DFT results

- C26H32N4O8Zn (P-1): hybrid DFT (HSE06) calculated least direct gap 3.41 eV, calculated band gap with spin-orbit coupling 3.35 eV
- Ac2MgCoO6 (Fm-3m, #225): hybrid DFT (HSE06) calculated least direct gap 2.84 eV, calculated band gap with spin-orbit coupling 2.72 eV
- Ba3CuTc2O9 (C2/m, #12): hybrid DFT (HSE06) calculated least direct gap 0.93 eV
- HgReO4 (P2_1/c, #14): hybrid DFT (HSE06) calculated least direct gap 3.60 eV, calculated band gap with spin-orbit coupling 3.58 eV, calculated least direct gap with spin-orbit coupling 3.58 eV
- Ca3Bi2Te6 (R-3m, #166): hybrid DFT (HSE06) calculated least direct gap 1.35 eV, calculated band gap with spin-orbit coupling 0.24 eV, calculated least direct gap with spin-orbit coupling 0.24 eV
- SrWON2 (Pmc2_1, #26): hybrid DFT (HSE06) calculated least direct gap 1.98 eV, calculated band gap with spin-orbit coupling 1.16 eV, calculated least direct gap with spin-orbit coupling 1.84 eV
- SrCuGaF6 (C2, #5): hybrid DFT (HSE06) calculated least direct gap 3.07 eV, calculated band gap with spin-orbit coupling 2.96 eV
- Cd2V2O7 (P-1): hybrid DFT (HSE06) calculated least direct gap 4.17 eV, calculated band gap with spin-orbit coupling 4.17 eV
- EuGa2Br8 (C2/m, #12): hybrid DFT (HSE06) calculated least direct gap 2.57 eV
- C12H16AgBF4N4O2 (P-4, #81): r2SCAN+rVV10 calculated least direct gap 5.24 eV
- La2NiRhO6 (P2_1/c, #14): r2SCAN+U calculated least direct gap 0.29 eV
- Mg2Si5N8 (Cc, #9): hybrid DFT (HSE06) calculated least direct gap 4.77 eV, calculated band gap with spin-orbit coupling 4.69 eV
- RbFeNbS3 (P2_1/m, #11): hybrid DFT (HSE06) calculated least direct gap 0.77 eV
- CsRb2Tl3Cl6 (C2/m, #12): hybrid DFT (HSE06) calculated least direct gap 4.50 eV, calculated band gap with spin-orbit coupling 4.16 eV, calculated least direct gap with spin-orbit coupling 4.31 eV
- Ba3SiO (Pnma): hybrid DFT (HSE06) calculated least direct gap 0.60 eV, calculated band gap with spin-orbit coupling 0.59 eV [expt.: band gap = 0.62 eV (orthorhombic inverse perovskite, ceramic, 300 K, diffuse reflectance)]
- Li4V5O10 (P1, #1): hybrid DFT (HSE06) calculated least direct gap 2.23 eV